trigonal Hf2SSe3 (P3m1) | GW (G0W0 from LDA) | calculated band gap 0.7 eV; vs experiment: Hf2SSe3 (alloy, P-3m1): band gap = 1.35 eV (300 K, optical absorption edge)